DFT results

willemite-II trisilicon tetranitride in I4̄3d (-2% equibiaxial strain in (001)) was studied in PET-OMAD-S (machine-learned potential), where its average volume per atom equals 9 A^3/atom. Experiment gives unstrained Si3N4 (P63/m) a volume of 10.39 Å³/atom (150 K, diffraction).
tetragonal Zr₂N in P4₂/mnm (-4.5% equibiaxial strain in (001)) was studied in PET-OMat-S (machine-learned potential), where its average volume per atom equals 15 A^3/atom.
R8 germanium (-2.25% equibiaxial strain in (112̄0)) was studied in DFT (PBEsol), where its average volume per atom equals 20 A^3/atom. Measurements on unstrained Ge (Fd-3m) find a volume of 22.63 Å³/atom (diffraction).
orthorhombic boron nitride (BN) in Fmm2 was studied in DFT-LDA, where its average volume per atom equals 9 A^3/atom. When BN (F-43m) is measured, the volume is 5.91 Å³/atom (diffraction).
CoZn in P-6m2 (+2.25% biaxial strain in the (0001) plane) was studied in DFT (PBEsol), where its average volume per atom equals 12 A^3/atom.
monoclinic Au₂SbAsO₈ in C2 was studied in DFT (PBE), where its average volume per atom equals 18 A^3/atom.
Within DFT (PBE), trigonal Ti₃YLa₂O₉ in P3̄m1 is found to have an average volume per atom of 12 A^3/atom.
orthorhombic sodium niobium oxide (NaNbO₃) in Pnma was studied in CHGNet 0.3.0 (machine-learned potential), where its average volume per atom equals 12 A^3/atom. Experiment gives NaNbO3 (Pbcm) a volume of 11.92 Å³/atom (diffraction).
monoclinic Ir₂PtCoSi₄ in Pm was studied in DFT (PBE), where its average volume per atom equals 14 A^3/atom.
Within r2SCAN meta-GGA, rhombohedral bismuth arsenide (BiAs) in R3m is found to have an average volume per atom of 29 A^3/atom.
Within DFT (PBE), monoclinic Sn₄Ge₃ in C2/m (+1.2% equibiaxial strain in (010)) is found to have an average volume per atom of 26 A^3/atom.
trigonal Cd₃SSeTe in P3m1 was studied in DFT (PBEsol), where its average volume per atom equals 23 A^3/atom.
trigonal ZrHf₂SSe₅ in P3m1 (+1.5% equibiaxial strain in (0001)) was studied in PET-OMat-S+D3(BJ) (machine-learned potential), where its average volume per atom equals 24 A^3/atom.
Within DFT (PBE), A15 Zr3Au in Pm-3n (-1% biaxial strain in the (110) plane) is found to have an average volume per atom of 21 A^3/atom. As measured, unstrained Zr3Au (Pm-3n) has a volume of 20.64 Å³/atom (diffraction).
Within SevenNet-l3i5 (machine-learned potential), trigonal Ga₂AsSb in P3m1 is found to have an average volume per atom of 27 A^3/atom.
Within EAM (force field), cubic PbAu₂ in Fd3̄m is found to have an average volume per atom of 21 A^3/atom. Measurements on PbAu2 (Fd-3m) find a volume of 20.75 Å³/atom (diffraction).
Within DFT (PBEsol), trigonal GaIn₅N₆ in P3m1 is found to have an average volume per atom of 15 A^3/atom.
Within PET-OMat-S (machine-learned potential), trigonal Sn₃Ag₂ in P3̄m1 (-2% [112̄0] uniaxial strain) (remark: doubtful: it relaxed to a cell whose proportions differ from the given one's by over 8%) is found to have an average volume per atom of 25 A^3/atom.
Within DFT (PBEsol), rhombohedral Ge₃SiO₈ in R3̄ (+1.2% equibiaxial strain in (0001)) is found to have an average volume per atom of 9 A^3/atom.
monoclinic Pd₂Ni₂GeSi₃ in Pm was studied in DFT (PBE), where its average volume per atom equals 14 A^3/atom.
hcp La in P63/mmc was studied in r2SCAN meta-GGA, where its average volume per atom equals 38 A^3/atom. In experiments on La (Fm-3m), the volume is 37.30 Å³/atom (diffraction).
Within SevenNet-l3i5 (machine-learned potential), orthorhombic AlMg₁₀As in Amm2 is found to have an average volume per atom of 22 A^3/atom.
Within DFT-LDA, Fe5NiTe6 in P-3m1 (remark: doubtful: it relaxed to a cell whose proportions differ from the given one's by over 8%) is found to have an average volume per atom of 16 A^3/atom.
Within LAK, trigonal Si₂CGe in P3m1 (-1.2% [0001] uniaxial strain) is found to have an average volume per atom of 16 A^3/atom.
monoclinic NbTaSb₂O₁₀ in Pm was studied in PET-OMAD-S (machine-learned potential), where its average volume per atom equals 14 A^3/atom.
Within optB86b-vdW, orthorhombic Os₂ReYSi₂ in Cmmm (pressure: 6 GPa) is found to have an average volume per atom of 16 A^3/atom.
Within DFT (PBE), tetragonal InNi₂Nd₂ in P4/mbm is found to have an average volume per atom of 22 A^3/atom.
Within MEAM (force field), orthorhombic AlNiTi in Amm2 (+3% [010] uniaxial strain) is found to have an average volume per atom of 14 A^3/atom.
trigonal mercuric selenide (HgSe) in P3₂21 was studied in PET-MAD-S 1.6 (machine-learned potential), where its average volume per atom equals 28 A^3/atom. When HgSe (F-43m) is measured, the volume is 28.15 Å³/atom (diffraction).
monoclinic OsMoSe₂Te₂ in P2/m was studied in DFT (PBE), where its average volume per atom equals 22 A^3/atom.
rhombohedral AlScN₂ in R3̄m (+2% equibiaxial strain in (0001)) was studied in DFT (PBE), where its average volume per atom equals 10 A^3/atom.
trigonal NiCo₂Ir in P3m1 (+0.5% [11̄00] uniaxial strain) was studied in PET-OMat-S (machine-learned potential), where its average volume per atom equals 12 A^3/atom.